At the DFT-PBEsol level, Bi$_\text{Ti}$ (site 2 of 2) in HfZrTi$_2$O$_8$ in Imm2 (1 in 6) shows a cell parameter a of 6.727 Å, a unit-cell edge length b of 6.733 Å, a lattice parameter c of 6.265 Å, a mean dopant-site bond length (CN = 6) of 2.193 Å and a change in average atomic volume of 3.380 %.

At the DFT-r2SCAN level, Sb$_\text{Te}$ (site 5 of 5) in ordered Mg$_{0.2}$Zn$_{0.8}$Te in Cm (1 in 15) shows a cell parameter a of 7.558 Å, a unit-cell edge length b of 4.366 Å, a lattice parameter c of 18.07 Å, a mean dopant-site bond length (CN = 4) of 2.597 Å and a change in average atomic volume of -0.227 %.

According to DFT-PBEsol, the (11-20) surface of L11 NiCu in R-3m (8.6 Å film) has a workfunction of 4.6 eV.

According to DFT-PBE, Li2CN2 in I4/mmm has a cell volume per atom of 12 Å³ per atom. As measured, it has a volume of 11.78 Å³/atom (diffraction).

At the DFT-PBE level, a neutral F interstitial in K2TiF6 in P-3m1 (27-atom cell) shows a net magnetic moment of the simulation cell (spin only) of 1 μB and a largest local magnetic moment (spin contribution) of 0.376 μB.

At the PBE+D3(BJ) level, a two-dimensional (2D) nanosheet of ZrTiSe$_3$Te in Pm (1 layer) shows a formation enthalpy of -1.0 eV/atom.

According to DFT-PBEsol, a (001)-oriented W$_2$Mo surface in I4/mmm (4.7 Å film) has a surface energy γ of 4.5 J/m2.

According to HSE06@PBE, the (11-20) surface of InGaAlAs3 in P3m1 (4.2 Å film) has a valence band maximum below the vacuum level of 5.7 eV.

According to DFT-PBEsol, a (11$\bar{2}$0)-oriented KHgAs surface in P6$_3$/mmc (6.8 Å film) has a surface energy γ of 0.4 J/m2.

At the DFT-PBEsol level, a (11$\bar{2}$0)-oriented Mg$_2$ZnS$_3$ surface in P$\bar{3}$m1 (9.1 Å film) shows a surface energy γ of 0.9 J/m2.

According to DFT-PBEsol, ScInGaN$_3$ in P3m1 has a cell volume per atom of 11 Å³ per atom.

According to DFT-HSE06, Sn$_4$SiGe$_3$O$_{16}$ in Imm2 (remark: doubtful: it includes the strain energy of another functional's geometry) has a mixing enthalpy with respect to Immm SnGeO$_4$ and Immm SnSiO$_4$ of 4.820 meV atom⁻¹.